Computed values

Compound, Symmetry, Case, Method, Remark, Result, experiment
wurtzite BeS, P63mc, -, GGA-PBEsol, -, elastic stiffness constant C33 219.9 GPa; elastic stiffness constant C44 54.25 GPa, -
monoclinic HfPtS2Se2, Pm, -, PBE+D3(BJ), -, VRH shear modulus G 25.20 GPa; VRH-averaged elastic modulus E 63.00 GPa; polycrystalline Poisson's ratio ν (Hill average) 0.250; hole conductivity effective mass (directional harmonic mean) 0.712 m_e, -
3C-GeC, -, -0.75% biaxial strain in the (110) plane, WC, -, conduction-band effective mass 0.32 m_e, -
monoclinic MgZnSi2O6, C2/c, +0.75% shear strain between [100] and [010], GGA-PBEsol, -, conduction-band effective mass 0.45 m_e, -
rhombohedral V2AlGaO6, R3, -, r²SCAN, -, magnetization M 0.40 μB/atom, -
OsRuAs4, P2/m, -1.5% uniaxial strain along [001], GGA-PBE, -, lattice parameter a 5.507 angstrom; b lattice parameter 3.031 angstrom; cell parameter along the c axis 6.152 angstrom; ρ_calc 9.556 g/cm3; average nearest-neighbour interatomic distance 2.443 angstrom; minimum distance from As to its nearest neighbors 2.440 angstrom, -
trigonal AlGa3N4, P3m1, -, PET-OMAD-S (machine-learned potential), without LO-TO splitting, highest Γ-point phonon frequency 748 cm⁻¹, -
CuO, -, "2D form, on the lattice of SnO", MS2, -, WF 4.51 eV, -
tetragonal PbTiO3, P4mm, +2% biaxial strain in the (001) plane, GW (G0W0 from PBE), -, "computed direct gap Eg,dir 3.353 eV", -
CsCl-type NiAl, -, -, r²SCAN, without LO-TO splitting, highest Γ-point phonon frequency 310 cm⁻¹, -
trigonal GaInP2, P3m1, -, PET-OMat-S (machine-learned potential), -, average volume per atom 23.6 A^3/atom, -
tetragonal CsPb2Cl5, I4/mcm, at 1 GPa, GGA-PBEsol, -, computed band gap 3.64 eV, "CsPb2Cl5 (tetragonal layered, I4/mcm) at ambient pressure: optical gap 4.27 eV (optical absorption)"
NdAlGe, I41md, -, LDA, -, formation energy -0.61 eV/atom, -
rhombohedral Li2NbBiSe6, R-3, at 1.5 GPa, GGA-PBEsol, -, lattice parameter a 6.230 angstrom; cell parameter along the c axis 19.10 angstrom; ρ_calc 6.126 g/cm3; average nearest-neighbour interatomic distance 2.589 angstrom; minimum distance from Nb to its nearest neighbors 2.553 angstrom; distance from Nb to its farthest first-shell neighbor 2.553 angstrom, -
Ti8Si5Ge3, Cm, -, GGA-PBE, -, average volume per atom 15.5 A^3/atom, -
trigonal Ga4Te2SeS, P3m1, -, PBE+D3(BJ), without LO-TO splitting, highest Γ-point phonon frequency 294 cm⁻¹, -
orthorhombic Al6P5As, C222, -, SCAN, -, conduction-band effective mass 0.32 m_e, -
In3GaSe4, Cmmm, +1.5% uniaxial strain along [001], GGA-PBEsol, -, average volume per atom 23.6 A^3/atom, -
monoclinic Co4Ag, C2, -, GGA-PBEsol, -, lattice parameter a 8.462 angstrom; b lattice parameter 4.382 angstrom; cell parameter along the c axis 6.671 angstrom; ρ_calc 9.694 g/cm3; average nearest-neighbour interatomic distance 2.394 angstrom; β (conventional cell) 107.9 °, -
α-Sn, Fd-3m, +0.5% biaxial strain in the (001) plane, GGA-PBEsol, -, ρ_calc 5.656 g/cm3; average nearest-neighbour interatomic distance 2.829 angstrom; minimum distance from Sn to its nearest neighbors 2.829 angstrom; distance from Sn to its farthest first-shell neighbor 2.829 angstrom; strain component in the direction normal to (001) -0.518 %, "unstrained Sn (α (gray tin, diamond cubic), Fd-3m): density 5.77 g/cm³"
tetragonal AgAl3, P4/mmm, on the lattice of CoAl3, SCAN, -, computed band gap 0.00 eV, -
monoclinic In4Al2P5As, Pm, -, GGA-PBE, -, formation energy -0.34 eV/atom, -
tetragonal Sr2ZrNbO6, P4/mmm, -, GGA-PBEsol, -, electronic density of states near the Fermi level (within about 0.2 eV) 0.219 states/eV per atom, -
cubic PbFCl, F-43m, -, PBE+U, -, average volume per atom 24.0 A^3/atom, PbFCl (P4/nmm): volume 20.40 Å³/atom (diffraction)